Formula, Space group, Case, Method, Remark, Result, lab value
Cu2Se (copper selenide), P-3m1, -, DFT (PBEsol), -, V/N 15 A^3/atom, Cu2Se (F-43m): volume 16.60 Å³/atom (diffraction)
NbTaTi2O8 (niobium tantalum titanium oxide), C222, -, r2SCAN meta-GGA, -, formation enthalpy -3.1 eV per atom, -
cubic LaFeO3, Pm-3m, -, PBEsol+U, -, "near-Fermi-level density of states (DOS, window half-width ≈ 0.2 eV) 0.102 states/eV per atom; spin polarization P close to the Fermi level -12.62 %; highest spin moment of any atom 4.068 μB; E − E(P4/mbm) 61.11 meV per atom", "LaFeO3 (orthorhombic perovskite, Pnma): ordered moment 4.6 μB (for Fe)"
PbHfS3, R-3, on the lattice of BaHfS3, r2SCAN meta-GGA, -, strong-absorption onset (α = 10 μm⁻¹) 2.443 eV; reflectance at 589 nm 31.33 %; 589 nm refractive index 3.542; imaginary part of the refractive index at 589 nm 0.042; 193 nm refractive index 1.849; imaginary part of the refractive index at 193 nm 1.485, -
Nb5Al2C2N, R-3m, -, DFT (PBEsol), -, "near-Fermi-level density of states (DOS, window half-width ≈ 0.2 eV) 0.338 states/eV per atom", -
BaCdAg2Te2F2, P4mm, -, DFT (PBEsol), -, "near-Fermi-level density of states (DOS, window half-width ≈ 0.2 eV) 0.208 states/eV per atom", -
LiIrSi2O6, R3, -, HSE06 hybrid DFT, -, cell length a 4.832 angstrom; cell length c 12.60 angstrom; calculated density 6.868 g/cm^3; mean distance to the closest neighbouring atom 1.792 angstrom, -
C4H6N2Te2Ge, Pmmn, -, DFT-LDA, -, electron effective mass m* 1.23 mₑ, -
Y2MnZrS6 (yttrium manganese zirconium sulfide), R3, -, PET-OMat-S (machine-learned potential), without LO-TO splitting, highest-frequency Γ mode without LO–TO splitting 329 cm-1, -
Pb4Hf3RuO12 (lead hafnium ruthenium oxide), P4/mmm, -, DFT (PBEsol), -, "near-Fermi-level density of states (DOS, window half-width ≈ 0.4 eV) 0.225 states/eV per atom", -
CsFeI3 (cesium iron iodide), P63/mmc, AFM stacking of FM (0001) layers, r2SCAN meta-GGA, -, highest spin moment of any atom 3.573 μB, -
intermetallic MnFe5PtPd, Amm2, -, GAM, doubtful: it relaxed to a cell whose proportions differ from the given one's by over 8%, V/N 14 A^3/atom, -